[PBEsol] Pb2SnTiO6 [P4mm]: lattice constant a = 3.992 Å, cell length c = 8.174 Å, density = 8.627 g cm⁻³, average nearest-neighbour interatomic distance = 2.080 Å, smallest first-neighbour distance of tin = 2.003 Å, longest center-to-vertex distance in the Sn coordination polyhedron = 2.251 Å
[rigid-ion Morse (force field)] SnGeO4 [Imm2]: mean atomic volume = 10.7 Å^3/atom
[PBEsol] SnZnCu2O4 [P-3m1], biaxial ε∥ = -0.8%, (0001) plane: mean atomic volume = 12.9 Å^3/atom
[WC] MnCdSSe [Cm]: net magnetic moment μ = 0.00 Bohr magnetons per atom
[PBEsol] IrLaSi3 [I4mm]: mean atomic volume = 17.8 Å^3/atom; vs experiment: volume 17.99 Å³/atom (diffraction)
[PBE] AlPtMo6 [Pm-3], -3% uniaxial strain parallel to [110]: DOS within ~0.2 eV of EF = 0.543 states/eV per atom
[MS2] Ta2O5 [Cmmm], +1.5% uniaxial strain parallel to [001]: computed direct band gap = 2.738 eV; vs experiment: unstrained Ta2O5 (Amm2): band gap 4.0 eV (powder, diffuse reflectance)
[PBE] AlIn2P2As [P3m1] (remark: without LO-TO splitting): highest-frequency Γ mode without LO–TO splitting = 363 cm⁻¹
[SevenNet-l3i5 (machine-learned potential)] AgMo [P-6m2]: lowest zone-center optical phonon frequency (negative if imaginary) = 75.74 cm⁻¹
[LAK] NbBiSr2O6 [P4/mmm] (remark: doubtful): average electron effective mass = 2.20 m₀
[PBE] Co2PdPtGe4 [Pm]: computed band gap Eg = 0.00 eV
[PBEsol] H2CoO2 [Cm]: Co-site bond length averaged over the 6 nearest neighbours = 2.089 Å
[PBEsol] AlGa4InP6 [Cm], biaxially strained by +1.5% in the (100) plane, cell otherwise fixed: computed band gap Eg = 1.27 eV
[LDA] WNbCsO6 [Imma], biaxial ε∥ = +4.5%, (100) plane: computed direct band gap = 2.721 eV
[PBEsol] AlGaSc2O6 [Cm], biaxial ε∥ = +1.2%, (100) plane: average electron effective mass = 0.46 m₀
[r2SCAN] TaAs [I41md], biaxial ε∥ = -2.25%, (001) plane: lowest zone-center optical phonon frequency (negative if imaginary) = 125.6 cm⁻¹
[PBE] TiMoN [Imma]: mean atomic volume = 12.1 Å^3/atom
[PET-OMat-S (machine-learned potential)] SnPdMgLi [F-43m]: longitudinal wave velocity of the polycrystalline aggregate = 4.342 km s⁻¹, polycrystalline transverse sound velocity = 2.295 km s⁻¹, Debye characteristic temperature from elastic data = 295.8 K
[SevenNet-0 (machine-learned potential)] GeSc2SeTe3 [Imm2]: enthalpy of formation = -0.91 eV per atom
[GFN1-xTB (tight binding)] SiGe [Ama2], +3% shear strain between [001] and [010]: energy relative to the unstrained structure = 3.144 meV atom⁻¹, shear stress component = 1.450 GPa
[PBEsol] TaTiO4 [Cmmm]: mean atomic volume = 11.1 Å^3/atom
[PBE] SnMg2GeO6 [R3], biaxial ε∥ = -1%, (11-20) plane: energy relative to the unstrained structure = 2.301 meV atom⁻¹, average in-plane stress (σxx + σyy)/2 (tensile > 0) = -3.317 GPa
[PBEsol] SnPd2Au2Sb [Pmm2], in the Au2In2SnSb lattice: average nearest-neighbour interatomic distance = 2.753 Å, Pd-site bond length averaged over the 4 nearest neighbours = 2.779 Å
[PW91] alpha-Li3N: computed band gap Eg = 1.15 eV; vs experiment: band gap 2.2 eV (300 K)